{"compound": "tetragonal GaPtZr₄", "space_group": "No. 97", "method": "HSE", "theoretical band gap [eV]": 0.00}
{"compound": "Cd3Zn3S2Te4", "space_group": "Cm", "method": "evGW0@r²SCAN", "theoretical band gap [eV]": 1.30}
{"compound": "TiVMo2O6", "space_group": "R3", "system": "+1.2% biaxial strain in the (0001) plane", "method": "PET-OMat-S (machine-learned potential)", "volume [Å³ per atom]": 11.9}
{"compound": "orthorhombic AgHfS₄Y", "space_group": "No. 74", "method": "GGA-PBEsol", "remark": "without LO-TO splitting", "highest zone-center phonon frequency [cm⁻¹]": 351}
{"compound": "tetragonal Sb₂SnZn", "space_group": "No. 122", "system": "-2% uniaxial strain along [110]", "method": "r²SCAN", "energy relative to the unstrained cell [meV/atom]": 3.039, "uniaxial stress, positive in tension [GPa]": -1.548}
{"compound": "cubic NbTi₂Zn", "space_group": "No. 225", "method": "HSE", "remark": "doubtful: it includes the strain energy of another functional's geometry", "formation energy [eV per atom]": 0.02}
{"compound": "hexagonal delafossite CuO₂Y", "method": "HSE", "theoretical band gap [eV]": 3.97, "experiment": "CuO2Y (phase not stated): optical gap 3.5 eV"}
{"compound": "TiNi3", "space_group": "Fmmm", "method": "DFT-LDA", "volume [Å³ per atom]": 11.0, "experiment": "TiNi3 (P63/mmc): volume 11.67 Å³/atom (diffraction)"}
{"compound": "tetragonal Al₂Co₃Cu", "space_group": "No. 99", "system": "+3% biaxial strain in the (001) plane", "method": "HSE", "theoretical band gap [eV]": 0.00}
{"compound": "Cs3KRb2Au3Cl3", "space_group": "Cm", "method": "GGA-PBEsol", "formation energy [eV per atom]": -1.03}
{"compound": "monoclinic La₃P₂", "space_group": "No. 12", "method": "r²SCAN", "lattice constant a [Å]": 7.343, "lattice constant b [Å]": 4.238, "lattice constant c [Å]": 10.41, "density [g/cm³]": 4.905, "mean distance to the nearest neighbour [Å]": 2.931, "mean distance from P to its 6 nearest neighbours [Å]": 2.971}
{"compound": "monoclinic C₂F₄", "space_group": "No. 14", "system": "at 1 GPa", "method": "HSE06+D3", "volume [Å³ per atom]": 11.8}
{"compound": "trigonal AsIn₆NP₄", "space_group": "No. 156", "system": "at 0.5 GPa", "method": "optPBE-vdW", "lowest optical phonon at the zone centre (negative if imaginary) [cm⁻¹]": 32.08}
{"compound": "monoclinic Al₂GaInN₄", "space_group": "No. 12", "system": "at 7.5 GPa", "method": "r²SCAN", "volume [Å³ per atom]": 9.4}
{"compound": "orthorhombic GaNOZn", "space_group": "No. 26", "method": "TASK", "theoretical band gap [eV]": 2.40}
{"compound": "tetragonal Ga₃LaPd", "space_group": "No. 107", "method": "AM05", "remark": "doubtful: it includes the strain energy of another functional's geometry", "formation energy [eV per atom]": -0.76}